Compound  Space group  Case  Functional  Remark  Result  experiment
AlInGa2Sb4 (aluminum indium gallium antimonide)  P3m1  superlattice period 2 + 2  MACE-MPA-0 (machine-learned potential)  -  atomic volume 31.3 Å³/atom  -
ScInB2N4  P3m1  superlattice period 1 + 1  PET-OMAD-S (machine-learned potential)  -  formation energy -0.38 eV atom⁻¹  -
Sn4S2SeTe  Pm  -  PBEsol  -  avg. distance from Sn to its 2 NNs 2.702 angstrom  -
Pd  Fm-3m  -  MEAM (force field)  -  atomic volume 14.7 Å³/atom  volume 14.71 Å³/atom (diffraction)
Bi2Te2Se  -  isolated sheet, parallel bilayer, Te-on-Se stacking  PET-MAD-S 1.6+D3(BJ) (machine-learned potential)  -  binding energy per unit area between the two layers 0.332 J m⁻²  -
Nb2CN  P-6m2  superlattice period 1 + 1  PBE  -  atomic volume 11.2 Å³/atom  -
gallium(II) sulfide (GaS)  -  isolated sheet, bilayer, 180° twist, S on top of Ga  PBE+D3(BJ)  -  valence band maximum below the vacuum level 6.00 eV  -
Ga3PAsSb  Imm2  -  PET-MAD-S 1.6+D3(BJ) (machine-learned potential)  -  formation energy -0.35 eV atom⁻¹  -
PdCuSn2  Pmma  -  PBE  -  near-Fermi-level density of states (DOS, window half-width ≈ 0.4 eV) 0.396 states/eV per atom  -
AlGaP2O8  C2  superlattice period 2 + 2  LDA  -  me* 0.62 m_0  -
intermetallic CoNiCu  P3m1  -  PET-OMat-S (machine-learned potential)  -  atomic volume 11.1 Å³/atom  -
WSeTe  -  isolated sheet, parallel bilayer, Se-on-Te stacking  HSE06@PBE  -  computed energy band gap 1.33 eV  -
intermetallic MoRu2Co  P-6m2  -  PBE  -  atomic volume 13.7 Å³/atom  -
intermetallic KLaBi  Imm2  -  PBE  -  near-Fermi-level density of states (DOS, window half-width ≈ 0.4 eV) 0.646 states/eV per atom  -
SnPbGe2P2As2  Cm  superlattice period 1 + 1  r2SCAN+SOC  doubtful: it includes the strain energy of another functional's geometry  formation energy 0.09 eV atom⁻¹  -
molybdenum ditelluride (MoTe2)  -  isolated sheet, two monolayers stacked with a 180° twist, tellurium over hollow sites  r²SCAN  -  valence band maximum below the vacuum level 5.02 eV  -
InGaAl2N4 (indium gallium aluminum nitride)  I-4  superlattice period 1 + 1  PET-MAD-S 1.6 (machine-learned potential)  -  atomic volume 11.8 Å³/atom  -
FeCoPt2B4 (iron cobalt platinum boride)  Pm  -  LDA  -  formation energy -0.25 eV atom⁻¹  -
molybdenum disulfide (MoS2)  -  isolated sheet  LDA  -  E_vac − E_CBM 4.30 eV  -
NaLiTeSe  P3m1  superlattice period 4 + 4  r²SCAN  -  formation energy -0.88 eV atom⁻¹  -
Ta4GeSi7  Imm2  -  r²SCAN  -  ρ 9.333 g/cm3; mean nearest-neighbour distance 2.672 angstrom; a-axis length 4.648 angstrom; lattice parameter b 9.287 angstrom; cell length c 8.186 angstrom; avg. distance from Ta to its 10 NNs 2.703 angstrom  -
intermetallic Pd2BiSn  P-6m2  -  PBEsol  -  atomic volume 20.9 Å³/atom  -
AlInGa2SbAs3  R3m  superlattice period 1 + 1  SevenNet-0+D3(BJ) (machine-learned potential)  -  formation energy -0.22 eV atom⁻¹  -
Sb2SeTe2  -  isolated sheet, parallel bilayer, Se-on-Sb stacking  PBE+D3(BJ)  doubtful  E_vac − E_CBM 4.02 eV  -
SnGe3S2TeSe  Pm  superlattice period 1 + 1  r2SCAN+rVV10  doubtful  me* 0.40 m_0  -
AuInSe2 (gold indium selenide)  -  isolated sheet, bilayer, 180° twist, Au on top of Se  PBE+D3  -  near-Fermi-level density of states (DOS, window half-width ≈ 0.2 eV) 0.147 states/eV per atom  -
PbHgTe2 (lead mercury telluride)  -  isolated sheet, bilayer, one layer rotated by 180°, Te directly above Te  LDA  doubtful  valence band maximum below the vacuum level 5.36 eV  -
PbSiSnGe  Pm  superlattice period 2 + 2  PBEsol  -  ρ 6.122 g/cm3; mean nearest-neighbour distance 2.545 angstrom; a-axis length 8.779 angstrom; lattice parameter b 4.297 angstrom; cell length c 12.27 angstrom; cell angle beta (conventional cell) 91.17 °  -
Cd4MgZnN4 (cadmium magnesium zinc nitride)  P4/mmm  superlattice period 1 + 1  PBE  -  near-Fermi-level density of states (DOS, window half-width ≈ 0.4 eV) 0.172 states/eV per atom  -
Nb2TiMoN4  P-3m1  1 + 1 superlattice  r²SCAN  -  near-Fermi-level density of states (DOS, window half-width ≈ 0.4 eV) 0.472 states/eV per atom  -
AlGaB2P4  P3m1  superlattice period 1 + 1  PBEsol  -  computed energy band gap 0.22 eV  -
GeSb2STe3  -  isolated sheet  rev-vdW-DF2  doubtful  valence band maximum below the vacuum level 4.68 eV  -